{"formula": "ScGa₂AlO₆", "sg": "R3", "xc": "DFT-HSE06", "computed smallest direct gap [eV]": 5.194}
{"formula": "In₃GaP₄", "sg": "Amm2", "case": "-0.75% isotropic strain within the (001) plane", "xc": "DFT (LDA)", "hole mass (harmonic mean over directions) [m_e]": 0.125, "energy relative to the unstrained cell [meV/atom]": 0.951, "mean in-plane stress, positive in tension [GPa]": -0.797}
{"formula": "cristobalite-type BPO₄", "case": "[110] axis strained by -1.5%, remaining dimensions unchanged", "xc": "DFT-PBE", "mean distance to the nearest neighbour [Å]": 1.484, "shortest distance from O to its first shell of neighbours [Å]": 1.472, "longest distance from O to its first shell of neighbours [Å]": 1.542}
{"formula": "HfSiO₄", "sg": "P2", "xc": "DFT-PBE", "remark": "doubtful", "formation energy [eV/atom]": -3.06, "experimental value": "HfSiO4 (I41/amd): formation enthalpy = -2050 kJ/mol (powder, 298 K, drop solution calorimetry)"}
{"formula": "KLaSn₂O₆", "sg": "P4/mmm", "case": "[001] axis strained by +2%, remaining dimensions unchanged", "xc": "PBE+D3(BJ)", "electron effective mass [m_e]": 0.20}
{"formula": "MgZnHf₂O₆", "sg": "R3", "case": "+0.5% isotropic strain within the (112̄0) plane", "xc": "PET-OMat-S+D3(BJ) (machine-learned potential)", "energy relative to the unstrained cell [meV/atom]": 0.534, "mean in-plane stress, positive in tension [GPa]": 1.459}
{"formula": "HfZrO4", "sg": "R-3m", "case": "at 4 GPa", "xc": "DFT-PBEsol", "lattice constant a [Å]": 3.554, "lattice constant c [Å]": 17.42, "density [g/cm³]": 8.726, "mean distance to the nearest neighbour [Å]": 2.172, "shortest distance from O to its first shell of neighbours [Å]": 2.168, "longest distance from O to its first shell of neighbours [Å]": 2.186}
{"formula": "HgMg3S3Se", "sg": "P3m1", "xc": "DFT-PBE", "elastic Debye temperature [K]": 245.9}
{"formula": "Pd₃Cu", "sg": "I4/mmm", "xc": "EAM (force field)", "lowest optical phonon at the zone centre (negative if imaginary) [cm⁻¹]": 137.4}
{"formula": "Mo2S3Se", "sg": "P3m1", "case": "-1.5% biaxial strain in the (0001) plane", "xc": "PET-OMAD-S+D3(BJ) (machine-learned potential)", "volume [Å³/atom]": 16.4}
{"formula": "Mg₂ZrGeO₆", "sg": "R3", "xc": "DFT-PBE", "computed band gap [eV]": 3.85}
{"formula": "NbWMoSi₆", "sg": "Fmm2", "xc": "DFT-PBEsol", "density of states within about 0.2 eV of the Fermi level [states/eV per atom]": 0.289}
{"formula": "Nb3Ta3PtAl", "sg": "R3", "xc": "SevenNet-l3i5 (machine-learned potential)", "shear modulus (Hill average) [GPa]": 46.91, "Young's modulus (Hill average) [GPa]": 130.1, "elastic constant C11 [GPa]": 251.4, "elastic constant C12 [GPa]": 157.7, "elastic constant C13 [GPa]": 167.6, "elastic constant C33 [GPa]": 242.3}
{"formula": "CrO3", "sg": "Ama2", "xc": "PBE+D3(BJ)", "volume [Å³/atom]": 14.6, "experimental value": "volume = 14.71 Å³/atom (diffraction)"}
{"formula": "CrFeV2O8", "sg": "C2/m", "xc": "PBE+U", "magnetic moment [μB/atom]": 0.17}
{"formula": "AlSi3", "sg": "P-6m2", "xc": "DFT-PBEsol", "formation energy [eV/atom]": 0.28}
{"formula": "Sc3Co6Ga5", "sg": "Pmmn", "xc": "DFT-PBE", "formation energy [eV/atom]": -0.39}
{"formula": "B₂NAs", "sg": "P3m1", "case": "using the B₂NP cell parameters", "xc": "rev-vdW-DF2", "mean distance to the nearest neighbour [Å]": 1.870, "mean distance from the As site to its first shell of neighbours [Å]": 2.316}
{"formula": "C15 HfZn2", "sg": "Fd-3m", "xc": "DFT-PBE", "density of states within about 0.2 eV of the Fermi level [states/eV per atom]": 1.178}
{"formula": "Ca6GaN5", "sg": "P63/mcm", "xc": "MACE-MPA-0 (machine-learned potential)", "elastic constant C44 [GPa]": 12.88, "Poisson's ratio (Hill average)": 0.329}
{"formula": "SI", "sg": "Aea2", "xc": "GLLB-SC", "computed band gap [eV]": 2.16}
{"formula": "MnCoNi2", "sg": "Pmmm", "case": "-0.8% biaxial strain in the (001) plane", "xc": "DFT-PBEsol", "remark": "not the ground state", "magnetic moment [μB/atom]": 1.32}
{"formula": "SnGe₃", "sg": "P4̄m2", "xc": "LAK", "remark": "doubtful", "density of states within about 0.2 eV of the Fermi level [states/eV per atom]": 0.022}
{"formula": "In₂PSb", "sg": "P3m1", "case": "-3.6% isotropic strain within the (101̄0) plane", "xc": "DFT-PBEsol", "volume [Å³/atom]": 28.3}